First-principles data

Na2ZnNiO4 (P2/m); HSE06 hybrid DFT; computed band gap: 1.10 eV
ordered Hf<sub>2.5</sub>Ti<sub>0.5</sub>N<sub>4</sub> (I-4, #82), no spin; r²SCANh; computed band gap: 1.52 eV
Nd<sub>5</sub>B<sub>4</sub>C<sub>4</sub>Se<sub>2</sub>S<sub>3</sub> (Cmce, #64); r²SCAN+rVV10 (remark: 4f levels left out); computed band gap: 0.00 eV
Ho5Ir4Si10 (P4/mbm); r2SCAN meta-GGA (remark: 4f levels left out); computed band gap: 0.00 eV
LiLa4Zn3 (I4/mmm); r2SCAN meta-GGA; computed band gap: 0.00 eV
AgBSe<sub>2</sub> (I-42d, #122); HSE06 hybrid DFT; computed band gap: 2.56 eV
Ca3Pb4S7 (R3); HSE06 hybrid DFT; computed band gap: 2.32 eV
KZr<sub>3</sub>O<sub>2</sub>N<sub>2</sub> (P6<sub>3</sub>/mmc, #194); r2SCAN meta-GGA; computed band gap: 0.00 eV
La<sub>3</sub>MgGa<sub>3</sub>Ge<sub>2</sub>O<sub>14</sub> (P321, #150); HSE06 hybrid DFT; computed band gap: 5.02 eV
MgNiAl<sub>6</sub>V<sub>8</sub>O<sub>32</sub> (R3, #146); HSE06 hybrid DFT; computed band gap: 2.40 eV
intermetallic MgRh<sub>2</sub>Sn<sub>2</sub> (P-3m1, #164); HSE06 hybrid DFT; computed band gap: 0.00 eV
Ni<sub>5</sub>OF<sub>8</sub> (P-1, #2); r²SCAN+U; computed band gap: 3.01 eV
sodium barium bismuth selenide (NaBa<sub>2</sub>BiSe) (P6<sub>3</sub>/mmc, #194); DD-r²SCANH with spin-orbit coupling; computed band gap: 1.09 eV
rubidium copper hafnium sulfide (RbCuHfS<sub>3</sub>) (Cmcm, #63); DD-r²SCANH with spin-orbit coupling; computed band gap: 1.95 eV; vs observed: band gap 1.7 eV (powder, diffuse reflectance)
strontium niobium oxide (SrNb<sub>2</sub>O<sub>4</sub>) (Pnma, #62); HSE06 hybrid DFT; computed band gap: 0.00 eV
triclinic Dy6PtCl10 (No. 2); HSE06 hybrid DFT (remark: 4f levels left out); computed band gap: 1.11 eV
Fe2VGa (Fm-3m); HSE06 hybrid DFT; computed band gap: 0.00 eV
La<sub>3</sub>Zn<sub>3</sub>As<sub>3</sub>N<sub>2</sub> (Pmmn, #59); HSE06 hybrid DFT; computed band gap: 0.58 eV
intermetallic Sc<sub>2</sub>HfPd<sub>2</sub>Sn (I4<sub>1</sub>/amd, #141); r2SCAN meta-GGA; computed band gap: 0.00 eV
LuNiO3 (P21/c); r²SCAN+U; computed band gap: 0.45 eV
Be3GePN5 (P-4); HSE06 hybrid DFT; computed band gap: 4.92 eV
Cu3AsS4 (R3m); r2SCAN meta-GGA; computed band gap: 0.00 eV; vs observed: Cu3AsS4 (Pmn21): band gap 1.24 eV
CaPtSiO<sub>5</sub> (C2/c, #15); r2SCAN meta-GGA; computed band gap: 0.98 eV
In<sub>3</sub>P<sub>3</sub>Se<sub>4</sub>S<sub>8</sub> (C2, #5); HSE06+D3; computed band gap: 3.06 eV
CsK3Sn2Cl8 (P1); HSE06 hybrid DFT; computed band gap: 3.85 eV
titanium mercury indium carbide (Ti<sub>4</sub>Hg<sub>2</sub>InC<sub>3</sub>) (P3m1, #156); r2SCAN meta-GGA; computed band gap: 0.00 eV
Li3BiO4 (P42/mnm); HSE06 hybrid DFT; computed band gap: 2.72 eV
ordered CaTe<sub>0.25</sub>S<sub>0.75</sub> (C2/m, #12); HSE06 hybrid DFT; computed band gap: 2.43 eV
Li<sub>2</sub>SrCaAl<sub>6</sub>N<sub>8</sub> (P4<sub>2</sub>/m, #84); DD-r²SCANH with spin-orbit coupling; computed band gap: 4.97 eV
Ca2CdO3 (Immm); r²SCAN+rVV10; computed band gap: 2.74 eV
CsLiZn3Al2Te7 (P2221); HSE06+D3; computed band gap: 1.62 eV
erbium copper oxide (ErCuO<sub>2</sub>) (R-3m, #166); DD-r²SCANH (remark: 4f levels left out); computed band gap: 4.58 eV